Computed values

Crystal, Symmetry, expt., Method, Result
Nb2HfSi3, No. 65, -, GGA-PBEsol, density 7.797 g/cm³; mean distance to the nearest neighbour 2.610 Å; lattice constant a 3.627 Å; lattice constant b 4.635 Å; lattice constant c 11.37 Å; mean distance from the Nb site to its 12 nearest neighbours 2.837 Å
chalcopyrite MgSiAs2, No. 122, "a = 5.908, c = 10.6 Å", GGA-PBE, density 3.486 g/cm³; mean distance to the nearest neighbour 2.449 Å; lattice constant a 5.968 Å; lattice constant c 10.82 Å; mean distance from the As site to its 2 nearest neighbours 2.386 Å